DFT results

formula & space group & case & experiment & functional & result \\
\hline
lanthanum copper bismuth antimonide (La3Cu3BiSb3) & R3c, #161 & (11-20) surface plane & - & DFT (r2SCAN) & γ_surf 1.00 J m⁻² \\
KLa2Ga3Ge5As4O2 & P2/m, #10 & - & - & hybrid DFT (HSE06) & formation energy from the elements -1.04 eV/atom \\
Os2TaGa & Fm-3m & gap: HSE06 & - & Meep, on PBEsol & mask-induced best-focus difference between two pitches 8.2 nm; dense-line contrast of the mask 91.6 % \\
HgNiMn2O6 & R-3 & u: 7.8, double counting: following, bands: r2scan, kelvin: 600, wavelength: 633 & - & r²SCAN+DMFT at 600 K with U = 7.8 eV and no U on the anions, paramagnetic, at long wavelengths & DMFT refractive index n in the long-wavelength limit 2.71 \\
Na3VOS3 & R3m, #160 & - & - & r²SCAN+rVV10 & formation energy from the elements -1.50 eV/atom \\
Sc2AlN & P63/mmc & spin-orbit: if heavy & - & DFT (r2SCAN) & ρ(300 K) for 8 nm × 8 nm wire (r2SCAN, SOC-corrected where applicable) 35.7 μΩ-cm; phonon-limited resistivity–density product at 300 K 119.1 μΩ cm g/cm³ \\
KCaBr5 & Pnma & - & - & HSEsol & formation energy from the elements -1.48 eV/atom \\
Ba2GeS4 & Pnma, #62 & - & - & r²SCAN with the gap of HSE06, with independent particles & 193 nm k value of the film 1.38; film RI at 193 nm 2.75 \\
silver chromium thiophosphate (AgCrP2S6) & P-31c, #163 & - & - & DFT (r2SCAN) & shear elastic modulus 13 GPa; elastic modulus 32 GPa \\
silver metatitanate (Ag2TiO3) & C2/c, #15 & - & volume = 13.18 Å³/atom (diffraction) & r²SCAN+U & V/N 13.4 Å³/atom \\
diamond (carbon) & - & - & - & r²SCAN+rVV10 & magnetic moment 0.00 μB per atom \\
ordered GeSb0.5As1.5 & Pbam, #55 & - & - & DFT (r2SCAN) & crystal density 5.13 g/cm^3; decomposition energy ΔE_d (compound minus competing phases) -2 meV atom⁻¹; energy of cohesion 3.21 eV/atom \\